Calculated properties

rock-salt LuS (#225) by GGA-PBE -> density of states N(E) averaged over approximately E$_F$ ± 0.2 eV 0.404 states/eV per atom, mean Fermi velocity ⟨v$_F$⟩ 9.613 10⁵ m/s, direction-averaged ω$_p$ 7.409 eV, product of resistivity and electron mean free path, averaged over directions 9.180 10⁻¹⁶ Ω m², G$_H$ 45.06 GPa, Hill-averaged Young's modulus 118.2 GPa
hcp Mg, +4.5% biaxial strain in the (10-10) plane by PET-OMAD-S (machine-learned potential) -> energy relative to the unstrained structure 17.74 meV atom⁻¹, average in-plane stress (tensile positive) 2.574 GPa
BN (F-43m), -1.2% uniaxial strain along [110] by WC -> hole conductivity effective mass (directional harmonic mean) 0.535 m0
InN, +3% biaxial strain in the (0001) plane by GGA-PBEsol -> G$_H$ 53.79 GPa, Hill-averaged Young's modulus 139.3 GPa, C11 193.2 GPa, C12 81.17 GPa, C13 75.34 GPa, C33 170.7 GPa [expt.: InN (P63mc): C11 = 225 GPa (film, grazing-incidence inelastic x-ray scattering), C13 = 108 GPa (film, grazing-incidence inelastic x-ray scattering), C33 = 265 GPa (film, grazing-incidence inelastic x-ray scattering); unstrained InN (P63mc): C12 = 104 GPa (298 K)]
Cs$_2$AgSbCl$_6$ double perovskite (#225), +3.6% biaxial strain in the (111) plane, other dimensions held by WC -> calculated band gap 1.2 eV
RuMo (#166), on the lattice of RuNi by r²SCAN -> density of states N(E) averaged over approximately E$_F$ ± 0.2 eV 0.817 states/eV per atom, mean Fermi velocity ⟨v$_F$⟩ 7.150 10⁵ m/s, direction-averaged ω$_p$ 10.76 eV, ab-plane unscreened plasma frequency 11.42 eV, Drude plasma energy ħω_p along the c axis 9.294 eV, product of resistivity and electron mean free path, averaged over directions 3.815 10⁻¹⁶ Ω m²
TiMo (#221) by GGA-PBEsol -> density 7.824 g/cc, average nearest-neighbour interatomic distance 2.707 Å, cell length a 3.125 Å, avg. NN distance at the Mo site (8 neighbors) 2.707 Å
cubic Li$_3$Sb by r²SCAN -> calculated band gap 1.2 eV [expt.: band gap = 1.25 eV (β)]
PbF$_2$ (#225), at 5 GPa by LDA -> mean atomic volume 15 Å3/atom [expt.: PbF2 (Fm-3m) at ambient pressure: volume = 17.38 Å³/atom (diffraction)]
ordered Ga$_{0.75}$Al$_{0.25}$Sb (#160) by GGA-PBEsol -> Debye temperature (elastic) 261.6 K
MgTiB$_4$ (#47) by LDA -> K$_0$ 215 GPa
hexagonal close-packed Re, +1.5% biaxial strain in the (10-10) plane by GGA-PBEsol -> mean atomic volume 15 Å3/atom [expt.: unstrained Re (P63/mmc): volume = 14.71 Å³/atom (diffraction)]
BeO (P42/mnm), +0.75% shear strain between [100] and [001] by GGA-PBEsol -> average nearest-neighbour interatomic distance 1.617 Å, d$_{min}$(Be–first shell) 1.617 Å, first-shell Be bond distance (max.) 1.671 Å
WTiC$_2$ (#25) by GGA-PBEsol (remark: without LO-TO splitting) -> highest phonon wavenumber at q = 0 (without LO–TO splitting) 640 cm⁻¹
BAl$_2$P$_2$As (#119) by PET-OMat-S+D3(BJ) (machine-learned potential) -> G$_H$ 52.46 GPa, Hill-averaged Young's modulus 133.9 GPa, C11 176.3 GPa, C12 40.50 GPa, C13 72.11 GPa, C33 178.9 GPa
AlB2-type VB2 (P6/mmm) by GGA-PBEsol -> density of states N(E) averaged over approximately E$_F$ ± 0.4 eV 0.377 states/eV per atom, G$_H$ 258.3 GPa, Hill-averaged Young's modulus 602.0 GPa, C11 713.7 GPa, C12 123.3 GPa, C13 132.8 GPa [expt.: Young's modulus = 510 GPa]